compound & symmetry & case & experiment & functional & remark & result \\
\hline
ordered W$_{0.5}$Mo$_{0.5}$O$_{3}$ & P4cc & - & - & DFT (PBEsol) & - & calculated direct band gap 0.778 eV \\
ordered La$_{4}$N$_{2}$Te$_{1.5}$Se$_{1.5}$ & Pm & - & - & DFT (PBE) & - & directionally averaged hole effective mass (harmonic mean) 0.829 m₀ \\
ordered Hf$_{0.5}$Ti$_{0.5}$TaO$_{4}$ & Pm & at 8 GPa & - & r2SCAN meta-GGA & - & volume per atom 11.4 Å^3/atom \\
ordered Si$_{0.5}$Ge$_{0.5}$ & Imm2 & - & - & GFN1-xTB (tight binding) & - & Debye temperature from elastic constants 337.6 K \\
ZrN (zirconium nitride) & Fm$\bar{3}$m & same cell size and shape as InN & - & WC & - & N(E$_{F}$) 0.370 states/eV per atom; avg. Fermi velocity v$_{F}$ 9.489 10⁵ m/s \\
ordered In$_{0.5}$Al$_{0.5}$Sb & P3m1 & - & - & GW (G₀W₀@PBE) & - & calculated direct band gap 1.009 eV \\
α-manganese telluride & P6$_{3}$/mmc & -4.5% [0001] uniaxial strain & unstrained MnTe (P63/mmc): band gap 1.27 eV & PW91 & doubtful: so small a gap may close between the k-points & calculated VBM–CBM gap 0.05 eV \\
HfZr$_{2}$NbSi$_{4}$ & Pmmm & - & - & DFT (PBE) & - & volume per atom 17.5 Å^3/atom \\